{"compound": "manganese molybdenum nitride MnMoN₂", "space_group": "P6̄m2", "system": "under biaxial strain of +1% in the (112̄0) plane", "method": "DFT-PBEsol", "lattice parameter a [Å]": 2.834, "lattice parameter c [Å]": 10.61, "mass density [g/cm³]": 8.117, "average distance from each atom to its closest neighbor [Å]": 2.079, "shortest N nearest-neighbour distance [Å]": 2.052, "maximum first-shell N–neighbour separation r_max [Å]": 2.147}
{"compound": "TiNbCN", "space_group": "R3m", "method": "DFT-PBE", "lattice parameter a [Å]": 3.088, "lattice parameter c [Å]": 15.24, "mass density [g/cm³]": 6.599, "average distance from each atom to its closest neighbor [Å]": 2.165}
{"compound": "cobalt indium antimonide Co₂InSb", "space_group": "C2/m", "system": "under biaxial strain of -1.5% in the (100) plane", "method": "DFT-PBEsol", "lattice parameter a [Å]": 12.37, "b [Å]": 4.079, "lattice parameter c [Å]": 5.027, "mass density [g/cm³]": 9.384, "average distance from each atom to its closest neighbor [Å]": 2.510, "shortest Sb nearest-neighbour distance [Å]": 2.482}
{"compound": "In2GaAlS6", "space_group": "R3", "system": "at 1 GPa", "method": "DFT-PBE", "lattice parameter a [Å]": 6.384, "lattice parameter c [Å]": 17.08, "mass density [g/cm³]": 4.286, "average distance from each atom to its closest neighbor [Å]": 2.433, "shortest Ga nearest-neighbour distance [Å]": 2.409, "maximum first-shell Ga–neighbour separation r_max [Å]": 2.634}
{"compound": "SrCaSi", "space_group": "Pnma", "system": "+1% biaxial strain in the (001) plane", "lab value": "SrCaSi (Pnma): a = 8.108, b = 4.944, c = 9.17 Å (diffraction, on the paper's own axes)", "method": "DFT-r2SCAN", "lattice parameter a [Å]": 8.181, "b [Å]": 4.988, "lattice parameter c [Å]": 9.033, "mass density [g/cm³]": 2.807, "average distance from each atom to its closest neighbor [Å]": 3.118, "shortest Sr nearest-neighbour distance [Å]": 3.258}
{"compound": "intermetallic SrMnSn₂", "space_group": "I4/mmm", "method": "DFT-PBE", "remark": "not the ground state", "lattice parameter a [Å]": 4.454, "lattice parameter c [Å]": 22.95, "mass density [g/cm³]": 5.543, "average distance from each atom to its closest neighbor [Å]": 2.995}
{"compound": "SnGeSi2O8", "space_group": "Pm", "system": "-2% biaxial strain in the (001) plane", "method": "DFT-PBEsol", "lattice parameter a [Å]": 4.275, "b [Å]": 2.813, "lattice parameter c [Å]": 9.083, "mass density [g/cm³]": 5.709, "average distance from each atom to its closest neighbor [Å]": 1.831, "shortest O nearest-neighbour distance [Å]": 1.788}
{"compound": "intermetallic CoCu₃Al₅", "space_group": "P2/m", "system": "pressure: 2 GPa", "method": "DFT-PBEsol", "lattice parameter a [Å]": 4.931, "b [Å]": 4.020, "lattice parameter c [Å]": 6.760, "mass density [g/cm³]": 4.767, "average distance from each atom to its closest neighbor [Å]": 2.370, "shortest Al nearest-neighbour distance [Å]": 2.320}
{"compound": "ordered Sn₀.₂Si₀.₈C", "space_group": "I4̄m2", "system": "under biaxial strain of -0.75% in the (001) plane", "method": "DFT-PBE", "lattice parameter a [Å]": 3.164, "lattice parameter c [Å]": 22.82, "mass density [g/cm³]": 4.233, "average distance from each atom to its closest neighbor [Å]": 1.927, "shortest C nearest-neighbour distance [Å]": 1.892, "maximum first-shell C–neighbour separation r_max [Å]": 2.131}
{"compound": "zirconium aluminum carbide Zr₃Al₃C₅", "space_group": "P6₃/mmc", "system": "under biaxial strain of +2% in the (0001) plane", "lab value": "unstrained Zr3Al3C5 (P63/mmc): a = 3.347, c = 27.642 Å (powder, X-ray diffraction), density 5.02 g/cm³ (ceramic)", "method": "DFT-r2SCAN", "lattice parameter a [Å]": 3.415, "lattice parameter c [Å]": 27.37, "mass density [g/cm³]": 4.981, "average distance from each atom to its closest neighbor [Å]": 2.164, "shortest Zr nearest-neighbour distance [Å]": 2.328, "maximum first-shell Zr–neighbour separation r_max [Å]": 2.519}
{"compound": "titanium nickel silicide TiNiSi₄", "space_group": "Amm2", "method": "DFT-r2SCAN", "lattice parameter a [Å]": 3.583, "b [Å]": 3.534, "lattice parameter c [Å]": 12.54, "mass density [g/cm³]": 4.576, "average distance from each atom to its closest neighbor [Å]": 2.441, "shortest Ni nearest-neighbour distance [Å]": 2.416}
{"compound": "Ti₂CGe MAX phase", "system": "uniaxial strain ε = -2.25% along [0001]", "lab value": "unstrained Ti2CGe (MAX phase, P63/mmc): a = 3.07, c = 12.93 Å; unstrained Ti2CGe (P63/mmc): density 5.68 g/cm³ (theoretical density from lattice parameters)", "method": "DFT-PBEsol", "lattice parameter a [Å]": 3.074, "lattice parameter c [Å]": 12.60, "mass density [g/cm³]": 5.810, "average distance from each atom to its closest neighbor [Å]": 2.251, "shortest Ti nearest-neighbour distance [Å]": 2.106, "maximum first-shell Ti–neighbour separation r_max [Å]": 2.106}
{"compound": "Sc2InGaO6", "space_group": "P-3m1", "method": "DFT-PBE", "lattice parameter a [Å]": 3.402, "lattice parameter c [Å]": 12.59, "mass density [g/cm³]": 4.873, "average distance from each atom to its closest neighbor [Å]": 2.086}
{"compound": "Ge₂Si₅C₅", "space_group": "Cm", "method": "DFT-r2SCAN", "remark": "doubtful", "lattice parameter a [Å]": 19.95, "lattice parameter c [Å]": 6.788, "maximum first-shell Si–neighbour separation r_max [Å]": 2.586}
{"compound": "intermetallic RhCo₄", "space_group": "R3̄m", "system": "uniaxial strain ε = +1.5% along [0001]", "method": "DFT-PBEsol", "lattice parameter a [Å]": 2.523, "lattice parameter c [Å]": 30.81, "mass density [g/cm³]": 9.934, "average distance from each atom to its closest neighbor [Å]": 2.462, "shortest Co nearest-neighbour distance [Å]": 2.447, "maximum first-shell Co–neighbour separation r_max [Å]": 2.608}
{"compound": "intermetallic CoCu", "space_group": "P3m1", "system": "under biaxial strain of -0.75% in the (0001) plane", "method": "DFT-PBE", "lattice parameter a [Å]": 2.492, "lattice parameter c [Å]": 12.61, "mass density [g/cm³]": 8.996, "average distance from each atom to its closest neighbor [Å]": 2.468, "shortest Co nearest-neighbour distance [Å]": 2.422, "maximum first-shell Co–neighbour separation r_max [Å]": 2.582}
{"compound": "chromium titanium nitride CrTiN₂", "space_group": "P4/mmm", "system": "uniaxial strain ε = +2.4% along [001]", "method": "DFT-PBEsol", "lattice parameter a [Å]": 2.929, "lattice parameter c [Å]": 4.231, "mass density [g/cm³]": 5.848, "average distance from each atom to its closest neighbor [Å]": 2.071, "shortest Ti nearest-neighbour distance [Å]": 2.071, "maximum first-shell Ti–neighbour separation r_max [Å]": 2.116}
{"compound": "Tb4Fe7Ge6", "space_group": "Im-3m", "method": "DFT-PBE", "lattice parameter a [Å]": 8.243}
{"compound": "bromine(III) fluoride (BrF₃)", "space_group": "Cmc2₁", "lab value": "a = 5.315, b = 7.305, c = 6.624 Å (diffraction, on the paper's own axes)", "method": "rev-vdW-DF2", "remark": "doubtful", "lattice parameter a [Å]": 5.489, "b [Å]": 7.789}
{"compound": "sodium nickel chloride Na₂NiCl₄", "space_group": "I4₁/amd", "system": "ISPIN = 1", "method": "DFT-PBEsol", "lattice parameter a [Å]": 7.946, "lattice parameter c [Å]": 9.135, "mass density [g/cm³]": 2.838, "average distance from each atom to its closest neighbor [Å]": 2.370}
{"compound": "intermetallic WMo₂Ni₂", "space_group": "C2/m", "system": "uniaxial strain ε = +2% along [100]", "method": "DFT-PBE", "lattice parameter a [Å]": 8.981, "b [Å]": 2.626, "lattice parameter c [Å]": 6.680, "mass density [g/cm³]": 11.65, "average distance from each atom to its closest neighbor [Å]": 2.613, "shortest Mo nearest-neighbour distance [Å]": 2.609}
{"compound": "ordered Hf₀.₅Ti₀.₅Ge", "space_group": "Cmmm", "system": "uniaxial strain ε = +1.5% along [010]", "method": "DFT-PBE", "lattice parameter a [Å]": 3.836, "b [Å]": 4.935, "lattice parameter c [Å]": 7.528, "mass density [g/cm³]": 8.660, "average distance from each atom to its closest neighbor [Å]": 2.656, "shortest Hf nearest-neighbour distance [Å]": 2.751}
{"compound": "vanadium mononitride (VN)", "space_group": "P6₃/mmc", "system": "under biaxial strain of -1% in the (0001) plane", "lab value": "unstrained VN (face-centred cubic, Fm-3m): density 6.13 g/cm³", "method": "DFT-PBEsol", "lattice parameter a [Å]": 2.716, "lattice parameter c [Å]": 5.129, "mass density [g/cm³]": 6.586, "average distance from each atom to its closest neighbor [Å]": 2.025, "shortest V nearest-neighbour distance [Å]": 2.025, "maximum first-shell V–neighbour separation r_max [Å]": 2.025}
{"compound": "Ti2Hf3Nb2C7", "space_group": "Imm2", "system": "at 5 GPa", "method": "DFT-PBEsol", "lattice parameter a [Å]": 3.148, "b [Å]": 4.456, "lattice parameter c [Å]": 21.99, "mass density [g/cm³]": 9.702, "average distance from each atom to its closest neighbor [Å]": 2.199, "shortest Ti nearest-neighbour distance [Å]": 2.150}
{"compound": "GaAlBN3", "space_group": "Cm", "system": "at 8 GPa", "method": "r2SCAN+D3(BJ)", "lattice parameter a [Å]": 10.32, "b [Å]": 2.786, "lattice parameter c [Å]": 8.551, "mass density [g/cm³]": 4.652, "average distance from each atom to its closest neighbor [Å]": 1.689, "shortest N nearest-neighbour distance [Å]": 1.472}
{"compound": "alpha-quartz silicon dioxide", "system": "under biaxial strain of +2% in the (0001) plane", "lab value": "unstrained SiO2 (α-quartz, P3121): a = 4.91, c = 5.41 Å; unstrained SiO2 (β-quartz (low-temperature form, trigonal), P3121): density 2.65 g/cm³ (293 K)", "method": "DFT-PBEsol", "lattice parameter a [Å]": 5.057, "lattice parameter c [Å]": 5.439, "mass density [g/cm³]": 2.485, "average distance from each atom to its closest neighbor [Å]": 1.622, "shortest Si nearest-neighbour distance [Å]": 1.622, "maximum first-shell Si–neighbour separation r_max [Å]": 1.624}
{"compound": "rubidium hydroxide (RbOH)", "space_group": "P2₁/m", "system": "under biaxial strain of +1.6% in the (001) plane", "lab value": "unstrained RbOH (P21/m): density 3.2 g/cm³ (298 K)", "method": "DFT-PBE", "lattice parameter a [Å]": 4.291, "b [Å]": 4.311, "lattice parameter c [Å]": 6.179, "mass density [g/cm³]": 3.061, "average distance from each atom to its closest neighbor [Å]": 1.582, "shortest O nearest-neighbour distance [Å]": 0.973}
{"compound": "ordered Ge₀.₂₅Si₀.₇₅O₂", "space_group": "Cmmm", "system": "under biaxial strain of -1.5% in the (010) plane", "method": "DFT-PBE", "lattice parameter a [Å]": 5.959, "b [Å]": 6.128, "lattice parameter c [Å]": 5.412, "mass density [g/cm³]": 4.788, "average distance from each atom to its closest neighbor [Å]": 1.773, "shortest Ge nearest-neighbour distance [Å]": 1.846}
{"compound": "intermetallic BaZrIn₆", "space_group": "P4/mmm", "system": "uniaxial strain ε = +2% along [001]", "method": "DFT-PBEsol", "lattice parameter a [Å]": 4.612, "lattice parameter c [Å]": 9.490, "mass density [g/cm³]": 7.546, "average distance from each atom to its closest neighbor [Å]": 3.192, "shortest Ba nearest-neighbour distance [Å]": 3.262, "maximum first-shell Ba–neighbour separation r_max [Å]": 3.455}
{"compound": "Ni₃Sb₂PCl", "space_group": "C2", "method": "DFT-PBEsol", "lattice parameter a [Å]": 10.94, "b [Å]": 7.738, "lattice parameter c [Å]": 7.689, "mass density [g/cm³]": 6.973, "average distance from each atom to its closest neighbor [Å]": 2.301, "conventional unit cell angle β [°]": 134.6}
{"compound": "BiSbTe₃", "system": "freestanding sheet", "method": "DFT-PBEsol", "lattice parameter a [Å]": 4.290, "average distance from each atom to its closest neighbor [Å]": 3.039, "thickness between the outermost atoms [Å]": 7.431}
{"compound": "ordered Sn₀.₁₂₅Si₀.₃₇₅Ge₀.₅", "space_group": "Pmm2", "system": "under biaxial strain of -1.5% in the (001) plane", "method": "DFT-r2SCAN", "lattice parameter a [Å]": 3.955, "b [Å]": 7.924, "lattice parameter c [Å]": 5.741, "mass density [g/cm³]": 4.555, "average distance from each atom to its closest neighbor [Å]": 2.411, "shortest Sn nearest-neighbour distance [Å]": 2.572}